Within DFT (PBEsol), V3Ni (Pm-3n) (-2% uniaxial strain along [111]) is found to have a calculated band-gap energy of 0.00 eV. When unstrained V3Ni (A15, Pm-3n) is measured, the band gap is 0 eV (a metal, no gap). Within HSE06+D3, C2H6Zn (P2_1/c) is found to have a volume per atom of 10.0 Å3/atom. Measurements on it find a volume of 10.61 Å³/atom (150 K, diffraction).